Computed values

rev-vdW-DF2 predicts that a sheet of GeSb2Se4 (+2% uniaxial strain in its plane, at right angles to a shortest lattice vector) has a strain energy of 1.872 meV/atom and a σ_2D (uniaxial, tensile positive) of 1.452 N/m.

DFT (PBE) gives Mg2Zn2S2SeTe in P1 a cell parameter a of 6.699 Å, a length of lattice vector b of 7.143 Å, a c-axis lattice parameter of 8.294 Å, a mass per unit volume of 3.766 g cm⁻³, a mean nearest-neighbour distance of 2.453 Å and a shortest Zn–neighbor distance in the first coordination shell of 2.363 Å.

PET-OMat-S (machine-learned potential) gives MgCd2ZnS4 in Pm a wavenumber of the lowest-lying optical phonon at the Brillouin zone centre (negative if imaginary) of 44.97 cm-1.

Experimentally, unstrained HfSiO4 (hafnon (zircon type), I41/amd) has a density of 6.97 g/cm³. DFT (PBEsol) gives HfSiO4 in P-6m2 (-4.5% (0001) biaxial strain) a cell parameter a of 5.549 Å, a c-axis lattice parameter of 9.921 Å, a mass per unit volume of 3.396 g cm⁻³, a mean nearest-neighbour distance of 1.683 Å, a shortest Hf–neighbor distance in the first coordination shell of 1.892 Å and a d_max from Hf to its first coordination shell of 1.951 Å.

revTPSS predicts that TaNb2N3 in P-6m2 has a theoretical bandgap of 0.00 eV.

DFT (PBE) gives Sb2Ba2CuO6 in I4/mmm a formation enthalpy of -1.50 eV/atom.

HSE06 hybrid DFT predicts that Ga3Al4P7 in R3m (ordering with R3m symmetry, 14% of pairs unlike) has a theoretical smallest direct gap of 2.743 eV.

Experiment gives Ti (P63/mmc) a volume of 17.66 Å³/atom (diffraction). RPBE predicts that fcc Ti has an average volume per atom of 17.8 Å3/atom.